Computed values

crystal	symmetry	method	result	observed
InGeSiP	Pmm2	r2SCAN, of the electrons alone, at long wavelengths	n$_{max}$ − n$_{min}$ 0.092; optical refractive index 3.440	-
Ag$_4$Mg	I4/m, no. 87	r2SCAN	density 8.69 g/cm3; formation energy ΔE$_{cp}$ relative to the most competing phases 2 meV atom⁻¹; E$_{coh}$ 2.74 eV per atom; total DOS at the Fermi energy 0.27 per eV per atom	-
cubic Hf3N4	I-43d	HSE06	computed VBM–CBM gap 1.95 eV	band gap 2.05 eV (soft X-ray absorption and emission spectroscopy)
SnBe$_4$As$_{11}$	C2/m, no. 12	r2SCAN	density 4.77 g/cm3; formation energy ΔE$_{cp}$ relative to the most competing phases 38 meV atom⁻¹; E$_{coh}$ 3.29 eV per atom	-
Al$_2$MgSiN$_4$	Cmc2$_1$, no. 36	r2SCAN+rVV10	computed smallest direct gap 4.40 eV	-
CuAu-ordered Ga$_{0.5}$Al$_{0.5}$N	-	r2SCAN	ΔE$_f$ -1.13 eV per atom	-
Cu$_3$Nb$_4$ZrSc	P4/nmm, no. 129	r2SCAN	r2SCAN resistivity of a square wire of width 8 nm at room temperature 43.7 μΩ·cm	-
Cu$_2$ThSi$_2$	I4/mmm, no. 139	r2SCAN	density 8.35 g/cm3; formation energy ΔE$_{cp}$ relative to the most competing phases -77 meV atom⁻¹; E$_{coh}$ 5.21 eV per atom; total DOS at the Fermi energy 0.27 per eV per atom	-
FeMn$_2$O$_3$	Cmcm, no. 63	r2SCAN+U	largest local moment 4.10 μB; magnetization 0.00 T; ferromagnetic stabilization energy relative to the lowest competing magnetic order -83 meV per magnetic atom	-
BiLa$_3$O$_7$	Cmcm, no. 63	HSE06	computed smallest direct gap 3.20 eV; density 7.04 g/cm3; formation energy ΔE$_{cp}$ relative to the most competing phases -43 meV atom⁻¹	-
ScAl5C4O	R3m	HSE06 with spin-orbit coupling where it matters, over all directions	electron band mass 0.41 m0	-
CuAg$_3$Si$_2$Te$_6$	P1, no. 1	r2SCAN+rVV10	average volume per atom 28.7 Å³ per atom	-
Ca$_3$KN$_{12}$	P6/mmm, no. 191	r2SCAN, from the Fermi surface	mean plasma frequency 2.16 eV	-
CeCaP$_2$	I4$_1$/amd, no. 141	the free ion's multiplets	theoretical free-ion effective moment per f ion at room temperature 2.6 μB	-
TlMnO2	P-1	r2SCAN+U	average volume per atom 18.1 Å³ per atom	-
Mo$_8$CrO$_{27}$	Ama2, no. 40	a switching path (energies and Berry phases in r2SCAN+U)	intrinsic coercive electric field E$_c$ 7.3 MV/cm	-
NiCo$_2$B (201)	Pnma, no. 62	r2SCAN	surface energy σ 2.58 J m-2	-
ordered LiIn$_{0.5}$Al$_{0.5}$	R$\bar{3}$m, no. 166	r2SCAN	density 3.63 g/cm3; formation energy ΔE$_{cp}$ relative to the most competing phases 21 meV atom⁻¹; E$_{coh}$ 2.55 eV per atom; total DOS at the Fermi energy 0.16 per eV per atom	-
BiFeWO6	Pna21	r2SCAN+U	ΔE$_f$ -1.87 eV per atom	-
RuLi$_4$Si	P4/nmm, no. 129	r2SCAN	ΔE$_f$ -0.30 eV per atom	-
GaInSe$_3$	Cc, no. 9	r2SCAN+rVV10	density 5.23 g/cm3; formation energy ΔE$_{cp}$ relative to the most competing phases 17 meV atom⁻¹; E$_{coh}$ 3.43 eV per atom	-
Y3Ta3OsIr4PtSb6	P-62m	r2SCAN	ΔE$_f$ -0.64 eV per atom	-
Pd$_3$Te$_2$	Cmcm, no. 63	r2SCAN	average volume per atom 19.8 Å³ per atom	-
K3NaLuTaO6	C2	r2SCANh	magnetic moment 0.00 μ_B/atom	-